Simulation summary

At the hybrid DFT (HSE06) level, HfTiNbGe in P4mm shows a volume per atom of 18 Å3/atom.
According to PET-OMat-S (machine-learned potential), V2CrTi in P4/mmm has a volume per atom of 14 Å3/atom.
At the DFT (r2SCAN) level, PbMoTiC in P6_3mc, No. 186 shows a volume per atom of 16 Å3/atom.
According to DFT (r2SCAN), Al3Cu5Ir4 in P3m1, No. 156 has a volume per atom of 13 Å3/atom.
According to PET-OMat-S+D3(BJ) (machine-learned potential), ordered ZnS0.25Se0.75 in Pmm2, No. 25 has a volume per atom of 22 Å3/atom.
At the PET-MAD-S 1.6 (machine-learned potential) level, MgLi2SiS4 in I-4, No. 82 ((001) in-plane biaxial strain of +2%) shows a volume per atom of 21 Å3/atom.
At the SevenNet-l3i5 (machine-learned potential) level, trigonal BaSi2 shows a volume per atom of 26 Å3/atom. When it is measured, the volume is 25.20 Å³/atom (diffraction).
At the MACE-MPA-0 (machine-learned potential) level, kotulskite (PdTe) shows a volume per atom of 22 Å3/atom. When it is measured, the volume is 21.17 Å³/atom (diffraction).